When anatase-type ZrO2 in No. 141 is calculated with r²SCAN, the calculated minimum direct band gap is 4.738 eV. Experimentally, ZrO2 (monoclinic, P21/c) has a smallest direct gap of 5.3 eV (electron energy loss spectroscopy).

We ran PBEsol on KCdP in P4/nmm and found that its calculated minimum direct band gap is 0.611 eV.

When tetragonal Al2GaN3 in No. 139 is calculated with r²SCAN, the calculated minimum direct band gap is 4.203 eV. As measured, Al2GaN3 (alloy, P63mc) has a band gap of 4.87 eV (film, optical transmittance and reflectance).

When wurtzite ZnS is calculated with GW (G0W0 from PBEsol), the calculated minimum direct band gap is 3.418 eV. Measurements on it find a band gap of 3.91 eV (2H, 2 K, gap at Gamma).

When antiperovskite Na3OCl ((001) biaxial strain, ε = +0.5%) is calculated with HSE06@PBE, the calculated minimum direct band gap is 3.695 eV.

We ran GW (G0W0 from PBEsol) on rhombohedral AlBN2 in No. 160 ((0001) biaxial strain, ε = +3%) and found that its calculated minimum direct band gap is 5.395 eV.

We ran HSE06 on tetragonal CaZnSbF in No. 129 and found that its calculated minimum direct band gap is 1.070 eV.

We ran HSEsol on PtS in P42/mmc and found that its calculated minimum direct band gap is 1.747 eV. In experiments on it, the band gap is 0.64 eV (tetragonal, B17, polycrystal, thermal gap, p-type).

We ran GW (G0W0 from PBE) on cubic Ca3NSb in No. 221 (under uniaxial strain of +1.6% in the [001] direction) and found that its calculated minimum direct band gap is 1.105 eV.

When w-BN in P63mc (-2.4% biaxial strain in the (10-10) plane) is calculated with GW (G0W0 from PBE), the calculated minimum direct band gap is 10.02 eV. Experimentally, BN (hexagonal layered, P63/mmc) has a smallest direct gap of 6.36 eV (film, 300 K, photocurrent excitation spectroscopy).

We ran HSE06@PBE on 2H-SnS2 (+1.5% biaxial strain in (0001), no Poisson relaxation) and found that its calculated minimum direct band gap is 2.237 eV. Experiment gives unstrained SnS2 (CdI2 type, P-3m1) a smallest direct gap of 2.88 eV (single crystal, forbidden direct transitions, optical absorption).

We ran HSE03 on cubic CdTe (at a pressure of 1.5 GPa) and found that its calculated minimum direct band gap is 1.390 eV. Measurements on CdTe (cubic, F-43m) at ambient pressure find a band gap of 1.45 eV.

We ran HSEsol on geikielite (MgTiO3) in No. 148 and found that its calculated minimum direct band gap is 5.237 eV. Experiment gives MgTiO3 (R-3) a band gap of 3.7 eV (298 K).

We ran WC on rhombohedral CaCN2 in No. 166 and found that its calculated minimum direct band gap is 4.244 eV.

When w-InN is calculated with r2SCANh, the calculated minimum direct band gap is 0.701 eV. Experimentally, it has a band gap of 0.7 eV (wurtzite, 298 K, approximate).

We ran HSE06@PBE on hexagonal InGaO3 in No. 194 (under uniaxial strain of -0.8% in the [0001] direction) and found that its calculated minimum direct band gap is 3.401 eV. Measurements on unstrained InGaO3 (β-Ga2O3 type, C2/m) find a band gap of 3.3 eV (approximate).

When LiZnPS4 in I-4 is calculated with HSE06, the calculated minimum direct band gap is 4.236 eV.

When SiC in P3m1 (+0.75% biaxial strain in the (0001) plane) is calculated with PBE0@PBE, the calculated minimum direct band gap is 3.976 eV. Experiment gives unstrained SiC (3C, F-43m) a smallest direct gap of 6.0 eV (298 K).

When zinc-blende ZnSe in F-43m (-0.8% uniaxial strain along [001]) is calculated with HSE06, the calculated minimum direct band gap is 2.503 eV. In experiments on unstrained ZnSe (F-43m), the band gap is 2.67 eV (300 K, direct).

We ran WC on wurtzite AlN (at a pressure of 10 GPa) and found that its calculated minimum direct band gap is 4.584 eV. In experiments on AlN (wurtzite, P63mc) at ambient pressure, the band gap is 6.2 eV (298 K).

When diamond (C) (under uniaxial strain of +0.8% in the [001] direction) is calculated with GW (G0W0 from PBE), the calculated minimum direct band gap is 7.278 eV. In the lab, unstrained C (diamond, Fd-3m) shows a smallest direct gap of 7.3 eV (298 K).

When rhombohedral NaNCO in No. 160 is calculated with GLLB-SC, the calculated minimum direct band gap is 8.386 eV.

When cubic AlP (+2% biaxial strain in (001), no Poisson relaxation) is calculated with GW (G0W0 from PBE), the calculated minimum direct band gap is 3.773 eV. In the lab, unstrained AlP (F-43m) shows a smallest direct gap of 3.62 eV (experimental value from Madelung's handbook).

When LiF in Fm-3m (+1% biaxial strain in the (111) plane, other dimensions held) is calculated with SCAN, the calculated minimum direct band gap is 9.875 eV. Experimentally, unstrained LiF (Fm-3m) has a band gap of 14.2 eV (single crystal, direct).

When 3C-GaP ((001) biaxial strain, ε = +1%) is calculated with HSE06@PBE, the calculated minimum direct band gap is 2.615 eV. Experimentally, unstrained GaP (F-43m) has a smallest direct gap of 2.78 eV (E0 end point of the alloy series).

When trigonal ordered Ga0.5Al0.5As in No. 156 (at a pressure of 2 GPa) is calculated with HSE06, the calculated minimum direct band gap is 1.723 eV.

When cubic HfNiGe in No. 216 is calculated with PBEsol, the calculated minimum direct band gap is 1.200 eV.

When B1 SrSe is calculated with GLLB-SC, the calculated minimum direct band gap is 4.843 eV. Measurements on it find a smallest direct gap of 4.47 eV (single crystal, optical spectra).

When orthorhombic FeSe2 is calculated with LDA, the calculated minimum direct band gap is 0.850 eV.

When ScAl2N3 in P3m1 (on the lattice of GaAl2N3) is calculated with GW (G0W0 from PBE), the calculated minimum direct band gap is 4.149 eV.

When tetragonal Sr2ZnN2 in No. 139 is calculated with GW (G0W0 from PBE), the calculated minimum direct band gap is 1.680 eV.

When hexagonal La2O2S (+4.5% biaxial strain in (0001), no Poisson relaxation) is calculated with HSE06@PBE, the calculated minimum direct band gap is 4.802 eV.